Computed values

optB88-vdW+SOC gives beta-cobalt (up-up-down-down antiferromagnetic order) a density of states within about 0.4 eV of the Fermi level of 2.343 states/eV per atom, a largest spin moment on one atom of 0.000 μB and an energy relative to the parallel start of 121.9 meV per Co atom. When Co (cubic close-packed (fcc), nanocrystalline, Fm-3m) is measured, the ordered moment is 1.8 μB (film, 21.6 nm, for Co, 300 K, SQUID magnetometry).
DFT (PBEsol) gives Co5Ni3Ru2 (space group #38) a density of 10.14 g/cm³, a mean distance to the nearest neighbour of 2.470 Å, a lattice constant a of 4.029 Å, a lattice constant b of 2.508 Å, a lattice constant c of 21.80 Å and a mean distance from the Ru site to its 12 nearest neighbours of 2.510 Å.
PET-MAD-S 1.6+D3(BJ) (machine-learned potential) predicts that GaVO4 (space group I41/amd) has a volume of 11.4 Å³/atom.
DFT-LDA gives AlGaN2 (space group #164) a hole mass (harmonic mean over directions) of 0.782 m_e.
HSE03 predicts that Tl4SSe (space group #12) has a density of states within about 0.2 eV of the Fermi level of 0.049 states/eV per atom.
r2SCAN+D3(BJ) predicts that GaAl2S3 (space group #12) has a computed smallest direct gap of 2.484 eV.
DD-RSH-CAM gives Zn2HgP6F6 (space group #12) a computed smallest direct gap of 2.079 eV.
GFN1-xTB (tight binding) predicts that NiCo3Si8 (space group #65) (biaxial ε_∥ = -2.4%, (001) plane) has a volume of 13.6 Å³/atom.
DFT (r2SCAN) gives SnPtO4 (space group #10) a mean electron effective mass of 0.64 m_e.
hybrid DFT (HSE06) predicts that LaPtPO (space group #129) has a density of states within about 0.2 eV of the Fermi level of 0.236 states/eV per atom.
EAM (force field) predicts that PtAg5 (space group #12) (remark: without LO-TO splitting) has a highest zone-center phonon frequency of 188 cm-1.
SevenNet-0+D3(BJ) (machine-learned potential) predicts that C6H8O4 (space group #2) has a formation energy of -0.52 eV/atom.
GLLB-SC predicts that Si2H4O2SSe (space group #7) (3 GPa) (remark: doubtful: the k-points may have missed a band edge, or a crossing of bands) has a mean electron effective mass of 1.11 m_e.
N12 predicts that PbGe3Te4 (space group R-3m) has a volume of 27.7 Å³/atom.
MACE-MPA-0 (machine-learned potential) predicts that BaIrPtO6 (space group #149) has an elastic constant C44 of 28.64 GPa, a Poisson's ratio (Hill average) of 0.351, a longitudinal speed of sound in a polycrystal of 4.208 km/s, a transverse speed of sound in a polycrystal of 2.017 km/s and an elastic Debye temperature of 268.2 K.
HSE12 gives Ag3PSe4 (space group Pmn21) (+3% biaxial strain in the (001) plane) a computed band gap of 1.62 eV.
DFT (r2SCAN) predicts that B5AlN4As2 (space group #146) (in the B5AlN4P2 lattice) has a mean distance to the nearest neighbour of 1.622 Å and a mean distance from the As site to its first shell of neighbours of 1.999 Å.
SevenNet-l3i5 (machine-learned potential) predicts that KCu2PSe4 (space group I222) has a volume of 26.0 Å³/atom.
DFT (r2SCAN) predicts that CrO (space group P42/mmc) (-2.4% biaxial strain in the (001) plane) has a volume of 11.2 Å³/atom.
DFT (r2SCAN) predicts that B2 HfRu (space group Pm-3m) (+3% uniaxial strain along [111]) has a density of states within about 0.2 eV of the Fermi level of 0.184 states/eV per atom, a mean Fermi velocity of 7.452 10⁵ m/s, an energy relative to the unstrained cell of 9.754 meV/atom and a uniaxial stress, positive in tension of 6.192 GPa.
rVV10 gives C6H8N8O8 (space group C2/m) a mean electron effective mass of 1.44 m_e.
HSEsol predicts that Pd2Pt2Cu (space group #63) has a computed band gap of 0.00 eV.
PET-OMat-S (machine-learned potential) predicts that Ti3Te4 (space group #148) (biaxial ε_∥ = +1%, (0001) plane) has a volume of 29.0 Å³/atom.
PET-OMat-S (machine-learned potential) gives Fe6In2N (space group #123) a shear modulus (Hill average) of 52.41 GPa, a Young's modulus (Hill average) of 134.7 GPa, an elastic constant C11 of 173.8 GPa, an elastic constant C12 of 68.59 GPa, an elastic constant C13 of 84.43 GPa and an elastic constant C33 of 125.7 GPa.